First-principles data

With PET-OMAD-S (machine-learned potential), we obtain for cubic Li₃Zn (Fm-3m) an incompressibility of 25 GPa. Calculations on PdNi (Pmmn) with SevenNet-l3i5 (machine-learned potential) yield an incompressibility of 183 GPa. Calculations on rhombohedral MgCdSn₂O₆ (R3) with SevenNet-0 (machine-learned potential) yield an incompressibility of 132 GPa. With vdW-DF-cx, we obtain for TaMoTe4 (Pm) an incompressibility of 53 GPa. With r²SCAN, we obtain for B2 NiAl an incompressibility of 176 GPa. Measurements on NiAl (Pm-3m) find a bulk modulus of 166 GPa. Calculations on orthorhombic TaW₃Si₃Ge (Pmm2) with PET-MAD-S 1.6 (machine-learned potential) yield an incompressibility of 196 GPa. Calculations on rhombohedral SiGe (R-3m) with GGA-PBE yield an incompressibility of 74 GPa. Calculations on half-Heusler NbRuSb with GGA-PBE yield an incompressibility of 169 GPa. With MACE-MPA-0 (machine-learned potential), we obtain for tetragonal Pt₂ZnAg (P4/mmm) an incompressibility of 153 GPa. Calculations on Cd3ZnS4 (P-43m) with SevenNet-0 (machine-learned potential) yield an incompressibility of 56 GPa. Calculations on rhombohedral HgCl₂ (R-3m) with rev-vdW-DF2 yield an incompressibility of 22 GPa. With MACE-MPA-0 (machine-learned potential), we obtain for tetragonal Ti₂GaAl (P4/mmm) an incompressibility of 125 GPa. With GGA-PBEsol, we obtain for NiAs-type PtSb (P63/mmc) (started as P63/mmc) an incompressibility of 142 GPa. With SevenNet-l3i5 (machine-learned potential), we obtain for trigonal Ta₂WCN₂ (P3m1) an incompressibility of 342 GPa. Calculations on tetragonal NbAs (I4₁md) (lattice parameters set to NbP values) with SevenNet-0 (machine-learned potential) yield an incompressibility of 222 GPa. Experiment gives NbAs (tetragonal, I41md) a bulk modulus of 180 GPa (high-pressure XRD). Calculations on Ba2PbTiO6 (P4mm) with r²SCAN yield an incompressibility of 126 GPa.